crystal, symmetry, system, observed, theory, remark, calculated E_g [eV]
Zr3Au2, I4/mmm, -, -, HISS+SOC, -, 0.00
KBaSb, P-62m, -, -, HSE06, -, 1.22
Fe3Si, Fm-3m, spins alternating (110) planes, "Fe3Si (Fm-3m): band gap 0 eV (metallic, no gap)", rev-vdW-DF2, -, 0.00
monoclinic C₂H₄O₂SSe, Pc, P = 3 GPa, -, r²SCAN+rVV10+SOC, -, 3.09
ZrNbMo2Cr4C4, I4mm, at 2.5 GPa, -, HSE06, -, 0.00
NaNbSe2, P-6m2, on the lattice of NaNbS2, -, HISS+SOC, -, 1.00
monoclinic Sr₂Zr₃O₈, C2/m, P = 12 GPa, -, r²SCAN+D3(BJ)-ATM, -, 4.48
hexagonal SrPtAg₄, P6̄m2, -, -, PBEsol, -, 0.00
niobium trisulphide-I, -, -0.8% biaxial strain parallel to (001), unstrained NbS3 (P-1): band gap 1.0 eV (photoconduction edge), HSE06+D3, -, 1.14
tetragonal Ti₂MnIn, P4/mmm, P = 8 GPa, -, MS2, -, 0.00
triclinic C₆H₈N₃O₅Re, P1̄, -, -, DD-RSH-CAM, -, 6.06
tetragonal ordered Cd₀.₂Zn₀.₈S₀.₄Se₀.₆, I4̄m2, -, -, HSE06, -, 2.29
trigonal ordered SnS₀.₂₅Se₁.₅Te₀.₂₅, P3m1, -, -, HSE06+D3(BJ), -, 0.00
C22F14, P21/c, -2% biaxial strain in the (010) plane, "C22F14 (P21/c): optical gap 1.78 eV (film, spectroscopic ellipsometry)", rVV10, -, 0.51
C12Cl8N4Se2, C2/m, -, -, r²SCANh, "doubtful: a missing or small moment may come from starting with too little spin, or none", 0.57
triclinic C₄H₁₂Cl₆O₄Ta₂, P1̄, -, -, PBEsol, -, 3.36